{"formula": "SrMgAg5", "sg": "I-4m2", "case": "+1.5% strain applied along the [001] axis", "xc": "DFT-PBEsol", "remark": "without LO-TO splitting", "top zone-centre optical mode [1/cm]": 257}
{"formula": "AlBN2", "sg": "R3m", "case": "at 4.5 GPa", "xc": "DFT-r2SCAN", "remark": "without LO-TO splitting", "top zone-centre optical mode [1/cm]": 1040}
{"formula": "B20 nickel monosilicide", "xc": "vdW-DF2", "remark": "without LO-TO splitting", "top zone-centre optical mode [1/cm]": 312, "measured": "NiSi (Pnma): highest zone-centre phonon = 398 cm⁻¹ (film, Raman scattering at room temperature)"}
{"formula": "LaNiCuGa", "sg": "R3m", "xc": "DFT-PBEsol", "remark": "without LO-TO splitting", "top zone-centre optical mode [1/cm]": 237}